Computed values

- Cd4S3Se (P3m1), neutral S vacancy (VS) (site 3 of 3), cell size N_atoms = 32: PBEsol avg. 1NN radial relaxation around the defect (+ outward, − inward) -0.218 Å, maximum host-atom displacement 0.738 Å
- Si3As3N(0001) surface (P6_3/m), 9.6 Å thin film: PBEsol+D3(BJ) (remark: doubtful: it includes the strain energy of another functional's geometry) surface energy γ 0.30 J/m^2
- In2CuAu3 (P4mm): SevenNet-0 (machine-learned potential) bulk modulus B 96 GPa
- LiNi2Sn (Fm-3m): LDA (remark: doubtful: it includes the strain energy of another functional's geometry) formation energy -0.30 eV per atom
- Al4As3PO16 (I-4): PBEsol (remark: doubtful: it includes the strain energy of another functional's geometry) mixing energy relative to AlAsO4 and AlPO4 in the I-4 structure 1.855 meV per atom
- SnGeSi4O12 (C2): MACE-MPA-0 (machine-learned potential) volume per atom 14.3 Å^3/atom
- rhombohedral GeSe (R3m), neutral Se vacancy, 32-atom cell: r2SCAN+rVV10 theoretical largest eigenvalue gap in the neighborhood of the Fermi level 0.565 eV, theoretical energy of the lowest unoccupied state relative to the highest occupied state 0.565 eV; vs measured: undoped GeSe (Pnma): band gap = 1.0 eV (single crystal, optical absorption)
- WMo (Cmmm), (100) surface, 6.3 Å film: PBEsol mean density of states in a window of roughly ±0.2 eV centred on EF 1.248 states/eV per atom
- Mo3PtSe8 (Pmm2), neutral Se vacancy (VSe) (site 1 of 4), supercell size: 24 atoms, reference: pure elements: PET-OMAD-S (machine-learned potential) (remark: doubtful: it includes the strain energy of another functional's geometry) defect formation energy 1.87 eV
- Al4GaAs5(010) surface (Cm), 6.0 Å thin film: HSE06@PBE valence band maximum below the vacuum level 5.74 eV
- HfCu2P2 (P-3m1): PBEsol formation energy -0.67 eV per atom
- RuNiSi2 (P21), As substituting for Si (next to 3 Ni, 4 Ru and 6 Si), 1 in 16: PBEsol theoretical energy of the lowest unoccupied state relative to the highest occupied state 0.000 eV
- AlOCl (Pmmn), N substituting for O, 1 in 8: PBE+D3 total spin moment ms of the cell 1 Bohr magnetons, maximum atom-resolved spin moment 0.660 Bohr magnetons
- B1 caesium bromide(001) surface, 3.6 Å thin film: r2SCAN valence band maximum below the vacuum level 5.77 eV; vs measured: CsBr (Pm-3m): ionisation energy = 7.29 eV (photoelectric threshold)
- MoFeSi2(001) surface (P2_1), 9.4 Å thin film: r2SCAN (remark: doubtful) work function φ 3.84 eV
- D019 Fe3Ge(0001) surface (P6_3/mmc), 8.3 Å thin film: PBE work function φ 4.41 eV